DFT results

Task: estimate the LDA result for Ag7In3 (space group P3m1).
Answer: volume 18 Å³/atom

Task: estimate the LDA result for cubic CuRh2O4 (remark: doubtful).
Answer: volume 11 Å³/atom
Experimentally, CuRh2O4 (I41/amd) has a volume of 10.76 Å³/atom (295 K, diffraction).